{"formula": "vacancy-ordered double perovskite Br₆Cs₂Hf", "sg": "No. 225", "case": "cell parameters taken from Cs₂PoBr₆", "xc": "r2SCAN", "lowest optical phonon frequency at Γ (imaginary shown as negative) [cm^-1]": 25.48, "average high-frequency dielectric constant": 3.001, "directionally averaged long-wavelength refractive index": 1.732, "optical birefringence (extraordinary minus ordinary)": 0.000}
{"formula": "rhombohedral BaCrF₆", "sg": "No. 166", "case": "AFM stacking of FM (0001) layers", "measured": "BaCrF6 (R-3m): volume 13.83 Å³/atom (diffraction)", "xc": "PBEsol", "V/N [Å^3/atom]": 13.6}
{"formula": "C6H6N4O2", "sg": "P-1", "case": "+2% biaxial strain in the (100) plane", "xc": "rVV10", "ΔE vs. the undeformed cell [meV/atom]": 0.848, "average in-plane normal stress (+ tensile, − compressive) [GPa]": 0.795}
{"formula": "rhombohedral HgK₂P₂Rb₂", "sg": "No. 166", "xc": "HSE06", "calculated minimum direct band gap [eV]": 1.689}
{"formula": "trigonal Cd₅STe₅Zn", "sg": "No. 156", "xc": "HSE06", "CBM effective mass [m0]": 0.13}
{"formula": "rhombohedral Al₅As₇Ga₃P", "sg": "No. 160", "xc": "HSE06", "lattice constant a [Å]": 3.995, "length of lattice vector c [Å]": 78.27, "ρ [g cm⁻³]": 4.142, "average distance from each atom to its closest neighbor [Å]": 2.439, "distance from gallium to the closest atom in its first coordination shell [Å]": 2.375, "longest Ga bond length in the first coordination shell [Å]": 2.460}
{"formula": "alpha-NbO2", "sg": "I41/a", "case": "+3.6% shear strain between [001] and [110]", "measured": "unstrained NbO2 (I41/a): band gap 0.88 eV", "xc": "MN12-SX", "calculated band gap E_g [eV]": 1.69}
{"formula": "VPO5", "sg": "P4/nmm", "case": "started as P4/nmm", "xc": "BEEF-vdW", "C33 [GPa]": 28.19, "C44 [GPa]": 9.99, "Poisson's ratio (Voigt–Reuss–Hill average)": 0.257, "longitudinal sound velocity v_l (polycrystalline) [km/s]": 5.619, "speed of sound (shear waves, polycrystal) [km/s]": 3.212, "Debye temperature derived from elastic moduli [K]": 454.9}
{"formula": "BaNiO3", "sg": "P63mc", "case": "+2% biaxial strain in the (10-10) plane", "xc": "r2SCAN", "remark": "doubtful", "CBM effective mass [m0]": 1.62}
{"formula": "cubic AgAlPtRh", "sg": "No. 216", "case": "under 15 GPa", "xc": "PBEsol+DMFT", "maximum dynamically screened moment of a d shell in the paramagnetic state [Bohr magnetons]": 0.095, "largest equal-time local magnetic moment of any d shell [Bohr magnetons]": 1.155, "effective mass enhancement": 1.097}
{"formula": "trigonal HfS₆Sn₃Te₂", "sg": "No. 156", "xc": "rSCAN", "calculated band gap E_g [eV]": 0.00}
{"formula": "monoclinic InNbO₈P₂", "sg": "No. 12", "case": "under 3 GPa", "xc": "HSE06+BSE", "E_B of the lowest-lying direct exciton [eV]": 0.621, "lowest dipole-allowed exciton energy [eV]": 1.868}
{"formula": "Nb4SSe6Te", "sg": "Cm", "xc": "vdW-DF-cx", "density of states within about 0.4 eV of the Fermi energy [states/eV per atom]": 0.724}
{"formula": "tetragonal CuPt₆Sb", "sg": "No. 123", "case": "P4/mmm ordering, 33% unlike pairs", "xc": "vdW-DF3-opt1", "density of states within about 0.4 eV of the Fermi energy [states/eV per atom]": 0.759}
{"formula": "MnFe3Al2", "sg": "Cmmm", "case": "at 4 GPa", "xc": "PBEsol", "longest Mn bond length in the first coordination shell [Å]": 2.429, "relative volume change [%]": -1.834}
{"formula": "trigonal ReS₂Se₄V₂", "sg": "No. 156", "xc": "SevenNet-l3i5 (machine-learned potential)", "remark": "doubtful: it includes the strain energy of another functional's geometry", "formation energy from the elements [eV/atom]": -0.58}